SevenNet-0 (machine-learned potential) run on W2Co5Ir5 (space group Pmmm), 1 + 1 superlattice finished: shear modulus (Hill average) = 69.76 GPa, Young's modulus (Hill average) = 192.8 GPa, Poisson's ratio (Hill average) = 0.382, longitudinal speed of sound in a polycrystal = 4.637 km/s, transverse speed of sound in a polycrystal = 2.026 km/s, elastic Debye temperature = 288.1 K
r2SCAN+rVV10 run on Mn₂SSe₂, 2D sheet, two layers, parallel, Se over S finished: work function = 5.69 eV
PBEsol run on CaRu2Ni3 (space group P6/mmm) finished: magnetic moment = 0.25 μB per atom
HSE06 run on TbYCuInC (space group Pmm2), 2 + 2 superlattice finished: density of states within about 0.4 eV of the Fermi level = 0.509 states/eV per atom, spin polarisation near the Fermi level = 3.13 %, largest spin moment on one atom = 6.031 μB
r²SCAN run on Cs2RuI6 (space group Fm-3m) (remark: doubtful: it includes the strain energy of another functional's geometry) finished: formation energy = -1.04 eV per atom
PBEsol run on Sc6In2CN (space group P4/mmm), 2 + 2 superlattice finished: volume = 17.8 Å³ per atom
r²SCAN run on Pb₃SnTe₄ (space group C2/m) finished: formation energy = -0.45 eV per atom
MACE-MPA-0+D3(BJ) (machine-learned potential) run on Y₂H₂ClI₃ (space group P3m1) finished: bulk modulus = 28 GPa
r²SCAN run on Cr₄CoNiB₄ (space group Pmmn), 2 + 2 superlattice finished: volume = 8.6 Å³ per atom
PET-OMAD-S (machine-learned potential) run on ordered Ti₃Ta₀.₅Nb₀.₅ (space group P2₁/m), 2 + 2 superlattice (remark: doubtful: it relaxed to a cell whose proportions differ from the given one's by over 8%) finished: volume = 17.0 Å³ per atom
rVV10 run on HfTaTeSSe₂ (space group Pm), 1 + 1 superlattice finished: density of states within about 0.4 eV of the Fermi level = 0.474 states/eV per atom
HSE06 run on PdRhAl4 (space group P4/nmm), 2 + 2 superlattice (remark: doubtful: it includes the strain energy of another functional's geometry) finished: formation energy = -0.77 eV per atom
r²SCAN run on ordered Ba₀.₅Sr₀.₅O₂ (space group C2/m), 1 + 1 superlattice finished: formation energy = -2.13 eV per atom
PBEsol run on Ti₂AgAu (space group Pmm2), 3 + 3 superlattice finished: volume = 16.3 Å³ per atom
MS2 run on MnCo3Ga4 (space group P4/mmm) (remark: doubtful) finished: formation energy = -0.29 eV per atom
PBEsol run on LaAuO₃ (space group Ama2) finished: volume = 14.8 Å³ per atom; vs experiment: LaAuO3 (Pbcm): volume = 15.02 Å³/atom (diffraction)